{"formula": "tetragonal IrRhPt10", "sg": "I4/mmm", "case": "external pressure of 3 GPa", "xc": "HSEsol", "near-Fermi-level density of states (DOS, window half-width ≈ 0.4 eV) [states/eV per atom]": 1.073}
{"formula": "monoclinic Ti3ZnCu2Ga6", "sg": "C2/m", "xc": "LDA", "near-Fermi-level density of states (DOS, window half-width ≈ 0.4 eV) [states/eV per atom]": 0.370}
{"formula": "tetragonal BaInN", "sg": "P4/nmm", "xc": "rev-vdW-DF2", "near-Fermi-level density of states (DOS, window half-width ≈ 0.4 eV) [states/eV per atom]": 0.235}
{"formula": "moncheite (platinum ditelluride)", "xc": "r2SCAN", "near-Fermi-level density of states (DOS, window half-width ≈ 0.4 eV) [states/eV per atom]": 0.365, "shear modulus (VRH average) [GPa]": 26.58, "isotropic Young's modulus in the Voigt–Reuss–Hill (VRH) scheme [GPa]": 65.48, "stiffness matrix element C11 [GPa]": 151.5, "stiffness matrix element C12 [GPa]": 49.69, "stiffness matrix element C13 [GPa]": 23.69}
{"formula": "Ti2Ta4CN5", "sg": "P3m1", "xc": "r2SCAN", "near-Fermi-level density of states (DOS, window half-width ≈ 0.4 eV) [states/eV per atom]": 0.320, "electron spin polarization in an energy window around E_F [%]": 13.18, "maximum local spin moment [μ_B]": 0.565}
{"formula": "Ni4SeO3", "sg": "I-42m", "xc": "PBEsol", "near-Fermi-level density of states (DOS, window half-width ≈ 0.4 eV) [states/eV per atom]": 0.660, "shear modulus (VRH average) [GPa]": 31.46, "isotropic Young's modulus in the Voigt–Reuss–Hill (VRH) scheme [GPa]": 88.51, "highest Γ-point phonon frequency of the simulation cell [cm-1]": 590.2, "ΔH_mix relative to NiO (P42/mmc) and NiSe (P42/mmc) [meV atom⁻¹]": 188.5, "Poisson's ratio ν_H in the Hill approximation": 0.407}
{"formula": "monoclinic InAl6Sb3As4", "sg": "C2/m", "case": "external pressure of 2 GPa", "xc": "HSE06", "near-Fermi-level density of states (DOS, window half-width ≈ 0.4 eV) [states/eV per atom]": 0.279}
{"formula": "trigonal CoPd2Al3", "sg": "P-3m1", "xc": "LDA", "near-Fermi-level density of states (DOS, window half-width ≈ 0.4 eV) [states/eV per atom]": 0.532, "ΔH_mix relative to PdAl (Pm-3m) and CoAl (Pm-3m) [meV atom⁻¹]": 70.65}
{"formula": "gamma′-Ni3Ga", "xc": "r2SCAN", "near-Fermi-level density of states (DOS, window half-width ≈ 0.4 eV) [states/eV per atom]": 0.656, "electron spin polarization in an energy window around E_F [%]": -51.67, "highest Γ-point phonon frequency of the simulation cell [cm-1]": 289.4, "maximum local spin moment [μ_B]": 0.358}
{"formula": "hexagonal W3Te4", "sg": "P63/m", "case": "uniaxial strain ∥ [1-100]: -3%", "xc": "r2SCAN", "near-Fermi-level density of states (DOS, window half-width ≈ 0.4 eV) [states/eV per atom]": 0.556, "elastic strain energy [meV atom⁻¹]": 5.764, "uniaxial stress (+ tensile, − compressive) [GPa]": -2.598}
{"formula": "hexagonal Ta2PtAl3", "sg": "P63/mmc", "xc": "PBEsol", "near-Fermi-level density of states (DOS, window half-width ≈ 0.4 eV) [states/eV per atom]": 0.380, "shear modulus (VRH average) [GPa]": 114.8, "isotropic Young's modulus in the Voigt–Reuss–Hill (VRH) scheme [GPa]": 286.7, "stiffness matrix element C11 [GPa]": 333.2, "stiffness matrix element C12 [GPa]": 96.48, "stiffness matrix element C13 [GPa]": 121.6}
{"formula": "tetragonal Mg2CuAgSb2", "sg": "P-4m2", "xc": "r2SCAN", "near-Fermi-level density of states (DOS, window half-width ≈ 0.4 eV) [states/eV per atom]": 0.102, "shear modulus (VRH average) [GPa]": 31.92, "isotropic Young's modulus in the Voigt–Reuss–Hill (VRH) scheme [GPa]": 83.22, "highest Γ-point phonon frequency of the simulation cell [cm-1]": 216.2, "ΔH_mix relative to MgAgSb (F-43m) and MgCuSb (F-43m) [meV atom⁻¹]": 5.407, "Poisson's ratio ν_H in the Hill approximation": 0.303}
{"formula": "TaPt2SeS4Te", "sg": "Cm", "xc": "r2SCAN+D3(BJ)", "near-Fermi-level density of states (DOS, window half-width ≈ 0.4 eV) [states/eV per atom]": 0.229, "highest Γ-point phonon frequency of the simulation cell [cm-1]": 390.2, "ΔH_mix relative to TaPt2Se5Te (Cm) and TaPt2S5Te (Cm) [meV atom⁻¹]": -18.01}
{"formula": "tetragonal NiCuSn4", "sg": "P4/mmm", "xc": "OFR2", "near-Fermi-level density of states (DOS, window half-width ≈ 0.4 eV) [states/eV per atom]": 0.413}
{"formula": "orthorhombic PdCd2Ga", "sg": "Fmmm", "xc": "r2SCAN", "near-Fermi-level density of states (DOS, window half-width ≈ 0.4 eV) [states/eV per atom]": 0.314, "highest Γ-point phonon frequency of the simulation cell [cm-1]": 187.5}
{"formula": "monoclinic BeZn2Ge3As6", "sg": "C2", "xc": "r2SCAN+SOC", "near-Fermi-level density of states (DOS, window half-width ≈ 0.4 eV) [states/eV per atom]": 0.040}
{"formula": "Pt3Al", "sg": "I4/mcm", "xc": "r2SCAN", "near-Fermi-level density of states (DOS, window half-width ≈ 0.4 eV) [states/eV per atom]": 0.479}
{"formula": "monoclinic CrAu4", "sg": "C2/m", "case": "+4.5% (001) biaxial strain", "xc": "LDA", "near-Fermi-level density of states (DOS, window half-width ≈ 0.4 eV) [states/eV per atom]": 0.550, "maximum local spin moment [μ_B]": 3.427, "experiment": "unstrained CrAu4 (Au4X structure, I4/m): ordered moment = 3.2 μB (for Cr, literature magnetic measurement)"}
{"formula": "monoclinic LuWO4", "sg": "P2/c", "case": "+2.4% equibiaxial strain in (010), other strain components zero", "xc": "LDA", "near-Fermi-level density of states (DOS, window half-width ≈ 0.4 eV) [states/eV per atom]": 0.478}
{"formula": "LaRh2NiB", "sg": "P4/mmm", "xc": "HISS", "near-Fermi-level density of states (DOS, window half-width ≈ 0.4 eV) [states/eV per atom]": 0.160, "highest Γ-point phonon frequency of the simulation cell [cm-1]": 602.6}
{"formula": "V5WN6", "sg": "P-62m", "xc": "r2SCAN", "near-Fermi-level density of states (DOS, window half-width ≈ 0.4 eV) [states/eV per atom]": 0.232, "shear modulus (VRH average) [GPa]": 286.4, "isotropic Young's modulus in the Voigt–Reuss–Hill (VRH) scheme [GPa]": 680.4, "highest Γ-point phonon frequency of the simulation cell [cm-1]": 698.2, "Poisson's ratio ν_H in the Hill approximation": 0.188, "longitudinal wave speed c_L in a polycrystal [km s⁻¹]": 9.534}
{"formula": "4Hb-tantalum disulfide", "xc": "vdW-DF3-opt1", "near-Fermi-level density of states (DOS, window half-width ≈ 0.4 eV) [states/eV per atom]": 0.521}
{"formula": "orthorhombic MgLaAgGe2", "sg": "F222", "xc": "LDA", "near-Fermi-level density of states (DOS, window half-width ≈ 0.4 eV) [states/eV per atom]": 0.435}
{"formula": "BaPdSn3", "sg": "Fmm2", "xc": "HSE06", "near-Fermi-level density of states (DOS, window half-width ≈ 0.4 eV) [states/eV per atom]": 0.348}
{"formula": "monoclinic VAu5", "sg": "P2/m", "case": "+0.75% (001) biaxial strain", "xc": "HSE06", "near-Fermi-level density of states (DOS, window half-width ≈ 0.4 eV) [states/eV per atom]": 0.276, "maximum local spin moment [μ_B]": 2.676, "elastic strain energy [meV atom⁻¹]": 0.673, "avg. in-plane stress (+ = tension) [GPa]": 0.875}
{"formula": "eta-manganese(II) nitride", "sg": "I4/mmm", "case": "+3% (001) biaxial strain", "xc": "TM", "near-Fermi-level density of states (DOS, window half-width ≈ 0.4 eV) [states/eV per atom]": 0.391, "maximum local spin moment [μ_B]": 3.536, "experiment": "unstrained Mn3N2 (I4/mmm): ordered moment = 3.4 μB (for Mn, 11 K, neutron powder diffraction)"}
{"formula": "tetragonal Ta8CoSi3", "sg": "P422", "xc": "HSE06", "near-Fermi-level density of states (DOS, window half-width ≈ 0.4 eV) [states/eV per atom]": 0.453, "shear modulus (VRH average) [GPa]": 136.4, "isotropic Young's modulus in the Voigt–Reuss–Hill (VRH) scheme [GPa]": 343.0, "highest Γ-point phonon frequency of the simulation cell [cm-1]": 441.6, "ΔH_mix relative to Ta2Si (I4/mcm) and Ta2Co (I4/mcm) [meV atom⁻¹]": -31.84, "Poisson's ratio ν_H in the Hill approximation": 0.257}
{"formula": "triclinic Mn8FeCoGa2", "sg": "P-1", "xc": "r2SCAN", "near-Fermi-level density of states (DOS, window half-width ≈ 0.4 eV) [states/eV per atom]": 1.148, "electron spin polarization in an energy window around E_F [%]": 10.00, "maximum local spin moment [μ_B]": 2.790}
{"formula": "Sc6SnSiO2", "sg": "Fm-3m", "xc": "WC", "near-Fermi-level density of states (DOS, window half-width ≈ 0.4 eV) [states/eV per atom]": 0.903, "shear modulus (VRH average) [GPa]": 43.65, "isotropic Young's modulus in the Voigt–Reuss–Hill (VRH) scheme [GPa]": 116.0, "highest Γ-point phonon frequency of the simulation cell [cm-1]": 496.5, "ΔH_mix relative to Sc3SnO (Pm-3m) and Sc3SiO (Pm-3m) [meV atom⁻¹]": 11.29, "Poisson's ratio ν_H in the Hill approximation": 0.329}
{"formula": "orthorhombic MgTiRuIr", "sg": "Imm2", "xc": "HSE06", "near-Fermi-level density of states (DOS, window half-width ≈ 0.4 eV) [states/eV per atom]": 0.470}
{"formula": "tetragonal Cu4Co4Pt2MnNi", "sg": "I4/mmm", "xc": "LDA", "near-Fermi-level density of states (DOS, window half-width ≈ 0.4 eV) [states/eV per atom]": 1.045, "electron spin polarization in an energy window around E_F [%]": -56.53, "maximum local spin moment [μ_B]": 3.410}
{"formula": "tetragonal Sn7Ge", "sg": "I-42m", "xc": "PBEsol", "near-Fermi-level density of states (DOS, window half-width ≈ 0.4 eV) [states/eV per atom]": 0.493, "highest Γ-point phonon frequency of the simulation cell [cm-1]": 156.9, "mixing enthalpy (reference states: Sn and Ge, both in space group I41/amd) [meV atom⁻¹]": 11.76}